Computed values

HfAg4Te4 in I-42m by r²SCAN+rVV10 → electrons per atom (filled shells, Ag 4d) 9.9, band centre from the valence band top (filled shells, Ag 4d) -4.01 eV, electrons per atom (filled shells, Hf 5d) 3.1, band centre from the valence band top (filled shells, Hf 5d) -2.36 eV, electrons per atom (filled shells, Te 5s) 1.8, band centre from the valence band top (filled shells, Te 5s) -11.14 eV
AlAs by DFT-r2SCAN → electrons per atom (filled shells, Al 3p) 1.7, electrons per atom (filled shells, As 4s) 1.4, band centre from the valence band top (filled shells, As 4s) -10.69 eV, electrons per atom (filled shells, As 4p) 3.9, band centre from the valence band top (filled shells, As 4p) -2.50 eV
Mg2Ir2AgZn5 in P4/mbm by DFT-r2SCAN → mean Bader basin volume (Mg) 6.2 Å³, mean Bader basin volume (Ir) 26.2 Å³, mean Bader basin volume (Ag) 19.8 Å³, mean Bader basin volume (Zn) 15.3 Å³
PdZr3Sc3Te2 in P-62m by DFT-r2SCAN → interband ε2 (3 eV) 11, interband ε2 (5 eV) 7.1
AuCu2Ca2 in C2/m by DFT-r2SCAN → electrons per atom (filled shells, Cu 3d) 9.9, band centre from the Fermi level (filled shells, Cu 3d) -2.83 eV, electrons per atom (filled shells, Au 5d) 9.8, band centre from the Fermi level (filled shells, Au 5d) -5.08 eV
YLu7O12 in I212121 by DFT-r2SCAN → formation energy -3.86 eV per atom
Pd5SrAs2 in Immm by DFT-r2SCAN → states at the Fermi level 0.67 per eV per atom
LiSr2(CN2)Br3 in Fd-3m by DFT-r2SCAN → mean Bader basin volume (Li) 4.0 Å³, mean Bader basin volume (Sr) 18.6 Å³, mean Bader basin volume (C) 6.5 Å³, mean Bader basin volume (N) 16.9 Å³, mean Bader basin volume (Br) 38.1 Å³
Zn2SiAs3 in Imm2 by DFT-r2SCAN → nearest neighbours (Si–As) 2.35 Å, nearest neighbours (Zn–As) 2.44 Å
GaPdNiLa in P-3m1 by DFT-r2SCAN → quadrupole coupling size (Ni) 25.9 MHz, highest NQR line (Ni) 12.9 MHz, field gradient Vzz (Pd) 6.85 ×10²¹ V/m², field gradient's asymmetry (Pd) 0.00, quadrupole coupling size (Pd) 109 MHz, highest NQR line (Pd) 32.8 MHz
LiSr3NbO6 in R-3c by DFT-r2SCAN → mean electron effective mass 1.50 electron masses
Cs6SF4 in Cmcm by r²SCAN+rVV10 shifted to the HSE06 gap → refractive index at long wavelengths 1.71, electronic permittivity 2.92, refractive index at 589 nm 1.75, birefringence at long wavelengths 0.028, birefringence at 589 nm 0.041, Abbe number 21
Pt3Ni5Fe4 in P-1 by DFT-r2SCAN → mean Bader charge (Fe) 0.58 e, mean Bader charge (Ni) 0.04 e, mean Bader charge (Pt) -0.84 e
(NH4)2CuBr4·2H2O in P42/mnm by r²SCAN+rVV10 shifted to the HSE06 gap → refractive index at 589 nm (across c) 1.84, refractive index at 589 nm (along c) 1.76 [measured: refractive index 1.77 (powder, at 589 nm, in the basal plane, grain immersion in white light), refractive index 1.725 (powder, at 589 nm, along c, grain immersion in white light)]
YFeBN in P4/nmm by DFT-r2SCAN → absorption of a small sphere in water (400 to 700 nm) 17 μm²/μm³, absorption of a small sphere in water (700 to 1350 nm) 8.8 μm²/μm³
ZrPbO3 in R-3 by r²SCAN+rVV10 → field gradient Vzz (Pb) -8.60 ×10²¹ V/m², field gradient's asymmetry (Pb) 0.00, field gradient Vzz (Zr) 4.83 ×10²¹ V/m², field gradient's asymmetry (Zr) 0.00, quadrupole coupling size (Zr) 20.5 MHz, highest NQR line (Zr) 6.16 MHz